Computed values

Q: What does evGW0 give for rhombohedral ordered In1.5Al0.5O3 (space group R-3)?
A: The theoretical band gap is 4.0 eV.

Q: What does r2SCAN+rVV10 give for Ta2SbO6F (space group Imma)?
A: The theoretical band gap is 2.5 eV.

Q: What does r2SCAN+rVV10 give for stannite Cu2CdSiTe4 (space group I-42m)?
A: The theoretical band gap is 0.7 eV.

Task: estimate the DFT-HSE06 result for orthorhombic ordered MgSe0.75S0.25 (space group Pmm2).
Answer: theoretical band gap 3.7 eV

Task: estimate the DFT-HSE06 result for tetragonal ordered Ge0.5Si0.5O2 (space group I-4).
Answer: theoretical band gap 6.7 eV

Q: What does r2SCANh give for monoclinic Cu7AgGe8O8N8 (space group Cm)?
A: The theoretical band gap is 2.0 eV.

Q: What does DFT-HSE06 give for cubic ordered MgTe0.75Se0.25 (space group Pm-3m)?
A: The theoretical band gap is 1.1 eV.

Q: What does DFT-HSE06 give for delta-Ce11O20?
A: The theoretical band gap is 0.1 eV.

Q: What does DFT-HSE06 give for t-zirconium(IV) oxide?
A: The theoretical band gap is 5.7 eV.
As measured, it has a band gap of 5.8 eV (tetragonal).

Q: What does DFT-r2SCAN give for orthorhombic CdHf2N (space group Cmcm)?
A: The theoretical band gap is 0.0 eV.

Q: What does HSE06+D3 give for Mo2TeSe3 (space group P3m1)?
A: The theoretical band gap is 0.9 eV.
In the lab, Mo2TeSe3 (alloy, P63/mmc) shows an optical gap of 1.42 eV (1 layer, photoluminescence peak).

Q: What does r2SCAN+rVV10 give for monoclinic Bi5Ba5O13 (space group C2)?
A: The theoretical band gap is 0.4 eV.